Computed values

GeP (No. 12) by optB86b-vdW -> theoretical band gap 0.3 eV [measured: band gap 0.9 eV]
alpha-Li₃BN₂, Si_B defect, 1 out of 4 by PET-OMat-S (machine-learned potential) -> ΔE_sub 2.8 eV
PbSnSi₂Ge₄ (No. 82), Siᵢ× defect, supercell size: 32 atoms, reference: pure elements by revTPSS (remark: doubtful: it includes the strain energy of another functional's geometry) -> defect formation energy 2.3 eV
CoSi₂, (111) surface slab, ~9 Å thick, outermost Si replaced by V by DFT (PBE) (remark: doubtful) -> density of states N(E) averaged over approximately E_F ± 0.2 eV 0.484 states/eV per atom
Al₄InP₂As₃ (No. 160) by PET-MAD-S 1.6 (machine-learned potential) -> lowest zone-centre optic mode frequency (negative when imaginary) 43.77 cm^-1
CrHf₂N₃ (No. 69) by rSCAN -> total magnetic moment per atom 0.5 Bohr magnetons per atom
Mo₂WVSi₈ (No. 119), Va_Si× defect (next to 2 Mo, 5 Si, 2 V and 1 W), supercell of 24 atoms by DFT (PBE) -> density of states N(E) averaged over approximately E_F ± 0.4 eV 0.457 states/eV per atom
Fe₂MoHfSb₂ (No. 160) by DFT (PBE) -> directionally averaged hole effective mass (harmonic mean) 1.744 m₀
CaC2-type BaO₂, (0 0 1) slab, 13.5-Å-thick slab by DFT (PBEsol) -> surface energy 0.3 J/m2
ZrTaNb2N4 (P3m1) by r2SCAN meta-GGA -> density of states N(E) averaged over approximately E_F ± 0.4 eV 0.242 states/eV per atom
CuTi, (11-20) surface slab, approximately 8 Å thick by DFT (PBEsol) -> density of states N(E) averaged over approximately E_F ± 0.2 eV 1.212 states/eV per atom
PtPdSe2S2 (P-1), neutral Pt-on-Se antisite (next to 2 Pd and 1 Se), 24-atom cell by rev-vdW-DF2 -> average outward displacement of the defect's nearest neighbors -0.118 Å, displacement d_max of the most displaced host atom 0.220 Å